{"formula": "CuSn₂Zn₃", "sg": "Pmm2", "xc": "PBE+SOC", "density of states within about 0.2 eV of the Fermi level [states/eV per atom]": 0.317}
{"formula": "CdSSeZn", "sg": "Pmm2", "xc": "MACE-MPA-0 (machine-learned potential)", "remark": "without LO-TO splitting", "highest zone-center phonon frequency [cm⁻¹]": 251}
{"formula": "HfO₈Zr₃", "sg": "P-4m2", "xc": "PBE", "volume [Å³ per atom]": 11.5}
{"formula": "3R-MoS2", "sg": "R3m", "case": "at 1.5 GPa", "xc": "HSE06@PBE", "calculated band gap [eV]": 1.13}
{"formula": "Li₂MgNb₂O₇", "sg": "I4/mmm", "xc": "SevenNet-l3i5 (machine-learned potential)", "volume [Å³ per atom]": 12.1}
{"formula": "FePd", "sg": "R-3m", "xc": "PBEsol", "net magnetic moment [μB per atom]": 1.60, "expt.": "Fe0.5Pd0.5 (alloy, Fm-3m): saturation moment per atom = 1.604 μB"}
{"formula": "MoNbSe₂Te₂", "sg": "P-6m2", "xc": "PBE+D3(BJ)", "remark": "doubtful: the average over energy may be far from the value at the Fermi level itself, and can even change the other way", "density of states within about 0.2 eV of the Fermi level [states/eV per atom]": 0.815}
{"formula": "HfPtS₂Se₂", "sg": "P3m1", "case": "-1% uniaxial strain along [1-100]", "xc": "PBE+D3(BJ)", "energy relative to the unstrained cell [meV/atom]": 0.899, "uniaxial stress, positive in tension [GPa]": -1.288}
{"formula": "Al₄Ga₃InN₈", "sg": "Cm", "case": "+0.5% uniaxial strain along [001]", "xc": "PBEsol", "hole mass (harmonic mean over directions) [m_e]": 0.762, "energy relative to the unstrained cell [meV/atom]": 0.224, "uniaxial stress, positive in tension [GPa]": 1.374}
{"formula": "BaTiO3", "sg": "Amm2", "case": "-1.2% biaxial strain in the (100) plane", "xc": "HSE06", "calculated smallest direct gap [eV]": 4.162, "expt.": "unstrained BaTiO3 (P4mm): smallest direct gap = 3.05 eV (298 K, optical absorption)"}
{"formula": "H₂Na₂Pd", "sg": "I4/mmm", "xc": "SevenNet-0 (machine-learned potential)", "formation energy [eV per atom]": -0.30}
{"formula": "GeN₈Si₄Zr", "sg": "Pm", "case": "-3.6% biaxial strain in the (001) plane, other dimensions held", "xc": "PBE0@PBE", "calculated band gap [eV]": 4.55}
{"formula": "S", "sg": "P3₁21", "case": "+1.5% biaxial strain in the (0001) plane", "xc": "HSE06@PBE", "calculated band gap [eV]": 2.88, "expt.": "unstrained S (Fddd): band gap = 2.6 eV (300 K)"}
{"formula": "Al₄BiSb₃", "sg": "P-4m2", "xc": "PBE", "elastic Debye temperature [K]": 257.2}
{"formula": "CaSe₂", "sg": "I4/mmm", "xc": "PBEsol+D3", "volume [Å³ per atom]": 24.1}
{"formula": "Pb₅SeTe₄", "sg": "R-3m", "xc": "PBEsol", "calculated band gap [eV]": 0.54}
{"formula": "FeGaO₃", "sg": "R32", "case": "-2.4% biaxial strain in the (11-20) plane", "xc": "optB88-vdW", "remark": "not the ground state", "calculated band gap [eV]": 0.00, "expt.": "unstrained FeGaO3 (orthorhombic Pna21): band gap = 2.2 eV (powder, 300 K, UV-vis diffuse reflectance)"}
{"formula": "Al₂Cu", "sg": "P-3m1", "case": "-2% biaxial strain in the (0001) plane", "xc": "WC", "density of states within about 0.2 eV of the Fermi level [states/eV per atom]": 0.217, "mean Fermi velocity [10⁵ m/s]": 10.96, "energy relative to the unstrained cell [meV/atom]": 7.839, "mean in-plane stress, positive in tension [GPa]": -4.200}
{"formula": "S₂Se₂SiSn", "sg": "C2", "xc": "PBEsol", "shortest distance from Sn to its first shell of neighbours [Å]": 2.444, "longest distance from Sn to its first shell of neighbours [Å]": 2.547}
{"formula": "HfSn3Se6S2", "case": "sheet, +1.5% biaxial strain in its plane", "xc": "PBE0@PBE", "calculated band gap [eV]": 1.69}
{"formula": "BaO₉Sr₂Zr₃", "sg": "Cmmm", "xc": "WC", "volume [Å³ per atom]": 14.3}
{"formula": "O₃PbZr", "sg": "P4mm", "xc": "HSE06", "calculated band gap [eV]": 3.18}
{"formula": "BaCu₂LaO₆", "sg": "P4/mmm", "xc": "SevenNet-0 (machine-learned potential)", "remark": "without LO-TO splitting", "highest zone-center phonon frequency [cm⁻¹]": 425}
{"formula": "GeSi₃TaTi", "sg": "C2", "case": "-3.6% biaxial strain in the (100) plane", "xc": "PBE", "volume [Å³ per atom]": 14.1}